Simulation summary

A (010) slab of monoclinic CdAg₂SiS₃Se in Cm, No. 8 (7.8 Å thick film) was studied in HSE, where its ionization potential equals 6.61 eV.
Within HSE, jacobsite (Fe₂MnO₄) is found to have a density of states within about 0.4 eV of the Fermi level of 0.001 states/eV per atom and a largest spin moment on one atom of 4.330 μB. As measured, it has an ordered moment of 4.6 μB (spinel, for Mn, 4.2 K, tetrahedral A site, neutron diffraction).
A (100) slab of orthorhombic NiNbGe in Pnma, No. 62 (12.5 Å thick film) was studied in r²SCAN, where its surface energy equals 2.72 J/m².
Within PET-OMat-S (machine-learned potential), orthorhombic GaInAg₂Sr in Imm2, No. 44 is found to have a formation energy of -0.31 eV per atom.
Within r²SCAN, a (110) slab of tetragonal Zr₃Te in P4/mmm, No. 123 (5.2 Å thick film) is found to have a surface energy of 1.23 J/m².
V_{Y}⁰ in trigonal ZnCuRhY₃Mg₃ in P3, No. 143 (27-atom supercell, referenced to the pure elements) was studied in HSE (remark: doubtful: it includes the strain energy of another functional's geometry), where its formation energy equals 2.79 eV.
tetragonal Al₂AsBi in I4̄2d, No. 122 was studied in DFT-LDA, where its calculated widest gap near the Fermi level equals 0.632 eV and its calculated gap between filled and empty levels equals 0.632 eV.
The (001) surface of RhSb2 in P21/c (9.0 Å film) was studied in DFT-LDA (remark: doubtful: it includes the strain energy of another functional's geometry), where its surface energy equals 1.07 J/m².
Within DFT-LDA, V_{Ti}⁰ (site 3 of 4) in triclinic Ti₃Te₅ in P1̄, No. 2 (32-atom supercell) is found to have a density of states within about 0.4 eV of the Fermi level of 0.701 states/eV per atom.
Pb_{Si} in B2 FeSi (sublattice concentration 1/16) was studied in AM05 (remark: doubtful: the average over energy may be far from the value at the Fermi level itself, and can even change the other way), where its density of states within about 0.4 eV of the Fermi level equals 0.549 states/eV per atom.
A (010) slab of monoclinic Co₂NiSe₄ in C2/m, No. 12 (8.9 Å thick film) was studied in optPBE-vdW, where its density of states within about 0.2 eV of the Fermi level equals 0.666 states/eV per atom.
tetragonal Bi₄Y₅Te in I4/m, No. 87 was studied in DFT-LDA, where its density of states within about 0.2 eV of the Fermi level equals 0.227 states/eV per atom.
WTe2 in Pmn21 was studied in rVV10, where its calculated band gap equals 0.00 eV. Experiment gives WTe2 (1T' monolayer, Pmn21) a band gap of 0.06 eV (monolayer, film, ARPES).
A (100) slab of orthorhombic GaAu₄Hf in Cmmm, No. 65 (9.8 Å thick film) was studied in HSE (remark: doubtful: it includes the strain energy of another functional's geometry), where its surface energy equals 1.05 J/m².
A (100) slab of tetragonal Al₄CoSc₂Ge₂ in I4/mmm, No. 139 (8.0 Å thick film) was studied in HISS, where its calculated band gap equals 0.00 eV.
A (010) slab of orthorhombic Nd₂LiO₃H in Immm, No. 71 (5.5 Å thick film) was studied in r²SCAN, where its ionization potential equals 3.37 eV.
Within PBEsol+D3(BJ), Cd_{In} in monoclinic InCuMgTe₃ in Cm, No. 8 (sublattice concentration 1/6) (remark: doubtful: it includes the strain energy of another functional's geometry) is found to have a substitution energy of 0.31 eV.
triclinic Hg₄Cd₂SeS₅ in P1, No. 1 was studied in MACE-MPA-0+D3(BJ) (machine-learned potential), where its bulk modulus equals 54 GPa.
Within HSE, monoclinic Ta₃Hf₂Sb₄ in Cm, No. 8 is found to have a calculated band gap of 0.00 eV.
Si_{C}⁰ (site 1 of 6) in trigonal NbTa₂Si₃C₆ in P3m1, No. 156 (36-atom supercell) was studied in HSE, where its density of states within about 0.4 eV of the Fermi level equals 0.159 states/eV per atom.
Ag_{Zn} in trigonal ZnCaO₂ in P3₁21, No. 152 (sublattice concentration 1/9) was studied in B3LYP, where its calculated widest gap near the Fermi level equals 2.100 eV, its calculated gap between filled and empty levels equals 1.826 eV, its net spin moment of the cell equals 1 μB and its largest spin moment on one atom equals 0.330 μB.
orthorhombic IrLa₃ in Pnma, No. 62 was studied in MACE-MPA-0 (machine-learned potential), where its volume equals 31.6 Å³ per atom.
Within rev-vdW-DF2, V_{Se}⁰ (next to 2 Bi, 2 Se and 3 Sr) in monoclinic BiAuSrSe₃ in P2₁/m, No. 11 (24-atom supercell, referenced to the pure elements) (remark: doubtful: it includes the strain energy of another functional's geometry) is found to have a formation energy of 1.94 eV.
Within DFT-LDA, tetragonal ordered Zr₀.₅Ti₀.₅O₂ in I4₁md, No. 109 (remark: doubtful: it includes the strain energy of another functional's geometry) is found to have a formation energy of -3.54 eV per atom. Experiment gives ZrTiO4 (orthorhombic alpha-PbO2 type, disordered, Pbcn) a formation enthalpy of -2015 kJ/mol, or -3.481 eV/atom (powder, 298 K, oxide-melt solution calorimetry with tabulated oxide enthalpies).